[DFT-r2SCAN] orthorhombic vanadium rhenium silicide V5Re6Si (Cmmm): volume per atom = 13.7 Å3/atom
[SG4] cubic ZnTe (zinc telluride) (F-43m): CBM effective mass = 0.09 mₑ [experiment: electron mass = 0.13 m_e]
[DFT-r2SCAN] tetragonal scandium cobalt antimonide Sc5Co4Sb (P4/mmm) (remark: doubtful): ΔHf = -0.38 eV/atom
[DFT-PBEsol] rhombohedral HgCd4SSe4 (R3m): ΔHf = -0.49 eV/atom
[DFT-HSE06] monoclinic barium zinc lead germanide Ba3Zn2Pb2Ge2 (Cm): volume per atom = 31.3 Å3/atom
[r2SCAN+SOC] SiI3F (Pnma), at 4.5 GPa: hole conductivity effective mass (directional harmonic mean) = 0.697 mₑ
[DFT-PBEsol] rhombohedral rubidium mercury phosphide RbHg4P3 (R-3m): DOS within ~0.2 eV of EF = 0.154 states/eV per atom
[DFT-HSE06] K2AcBiTe4 (P2/m): mass density = 5.382 g cm⁻³, ⟨dNN⟩ = 3.300 Å, lattice constant a = 8.140 Å, b lattice parameter = 4.701 Å, c = 8.698 Å, angle between the a and c axes of the conventional cell = 108.2 degrees